When Nb₄O₅S₅ (P1̄, triclinic) is calculated with r²SCAN (remark: doubtful: it includes the strain energy of another functional's geometry), the energy of formation is -1.7 eV/atom. When cubic perovskite O₃PbZr is calculated with LDA, the energy of formation is -2.7 eV/atom. We ran WC on NW (P6₃mc, hexagonal) and found that its energy of formation is -0.2 eV/atom. Experiment gives NW (δ, WC-type, P-6m2) a formation enthalpy of -0.127 eV/atom (298 K). We ran PBE on Si3Ge2Sn (P3m1) and found that its energy of formation is 0.1 eV/atom. We ran r²SCAN on Al₂As₃In₂Sb (Pm, monoclinic) (remark: doubtful: it includes the strain energy of another functional's geometry) and found that its energy of formation is -0.4 eV/atom. When CNZr₃ (R3c, rhombohedral) is calculated with PBE, the energy of formation is -1.1 eV/atom. We ran PBEsol on O₅Ta₂ (I4/mmm, tetragonal) (remark: doubtful: it includes the strain energy of another functional's geometry) and found that its energy of formation is -2.7 eV/atom. Experimentally, O5Ta2 (phase not stated) has a formation enthalpy of -489 kcal/mol (298 K). When SrCaZr2O6 (P4/mmm) is calculated with PBE (remark: doubtful: it includes the strain energy of another functional's geometry), the energy of formation is -3.2 eV/atom. When YScIr4 (F-43m) is calculated with PBEsol, the energy of formation is -0.8 eV/atom. We ran PBE+D3(BJ) on In4Se3S (P3m1) and found that its energy of formation is -0.5 eV/atom. When NaBi2NbO6 (P4mm) is calculated with SevenNet-l3i5 (machine-learned potential), the energy of formation is -1.7 eV/atom. When AuCu₂RhZn₄ (Pmmm, orthorhombic) is calculated with SevenNet-l3i5 (machine-learned potential), the energy of formation is -0.2 eV/atom. We ran SCAN on HfO₄Si (Cmmm, orthorhombic) and found that its energy of formation is -3.2 eV/atom. As measured, HfO4Si (hafnon (zircon structure), I41/amd) has a formation enthalpy of -2050.6 kJ/mol (298 K, drop solution calorimetry). When O₆ScSr₂Ta (Pmm2, orthorhombic) is calculated with r2SCAN+rVV10 (remark: doubtful: it includes the strain energy of another functional's geometry), the energy of formation is -3.5 eV/atom. We ran PBE on As2GaN3 (Pm) (remark: doubtful: it includes the strain energy of another functional's geometry) and found that its energy of formation is 0.4 eV/atom. We ran PBE on AlN (F-43m) and found that its energy of formation is -1.4 eV/atom. In the lab, AlN (P63mc) shows a formation enthalpy of -318 kJ/mol (298.15 K). When HfO₈Si₃ (C2, monoclinic) is calculated with PBE (remark: doubtful: it includes the strain energy of another functional's geometry), the energy of formation is -2.8 eV/atom. When BaO₁₂Sb₄Sr (P2/m, monoclinic) is calculated with RPBE (remark: doubtful: it includes the strain energy of another functional's geometry), the energy of formation is -1.7 eV/atom. When MnNiPdPt (Pmmm, orthorhombic) is calculated with PBE, the energy of formation is -0.2 eV/atom. When AgMo (Pmma, orthorhombic) is calculated with PBE+rVV10L (remark: doubtful: it includes the strain energy of another functional's geometry), the energy of formation is 0.5 eV/atom. We ran LDA on Ba3Fe2O6 (I4/mmm) and found that its energy of formation is -2.4 eV/atom. When AuCu₂I₃ (P3m1, trigonal) is calculated with PET-OMAD-S (machine-learned potential), the energy of formation is -0.1 eV/atom. When LiFePO4 (Pnma) is calculated with PBE (remark: not the ground state), the energy of formation is -2.0 eV/atom. In the lab, LiFePO4 (Pnma) shows a formation enthalpy of -1616 kJ/mol (high-temperature drop calorimetry). When BN (P-6m2) is calculated with PET-OMAD-S (machine-learned potential) (remark: doubtful: it includes the strain energy of another functional's geometry), the energy of formation is -1.4 eV/atom. Experimentally, BN (hexagonal, P63/mmc) has a formation enthalpy of -252.5 kJ/mol (298 K). We ran PBEsol on Al₂C₄Ti₃W₃ (P3̄m1, trigonal) and found that its energy of formation is -0.5 eV/atom. We ran PBE+D3(BJ) on SeTeW (P6̄m2, hexagonal) and found that its energy of formation is -0.3 eV/atom. When Be₁₂Ta (I4/mmm, tetragonal) is calculated with PET-OMAD-S (machine-learned potential), the energy of formation is -0.1 eV/atom. When HfZrN2 (P-6m2) is calculated with PET-OMat-S (machine-learned potential), the energy of formation is -1.4 eV/atom. We ran r²SCAN on BaBiMnPb (Imm2, orthorhombic) (remark: doubtful: it includes the strain energy of another functional's geometry) and found that its energy of formation is -0.5 eV/atom. We ran optB86b-vdW on BCIr (P6₃mc, hexagonal) (remark: doubtful: it includes the strain energy of another functional's geometry) and found that its energy of formation is 0.4 eV/atom. When ScBiO3 (R32) is calculated with LDA (remark: doubtful: it includes the strain energy of another functional's geometry), the energy of formation is -2.6 eV/atom. When C₂SiW (P3m1, trigonal) is calculated with PBEsol, the energy of formation is 0.2 eV/atom.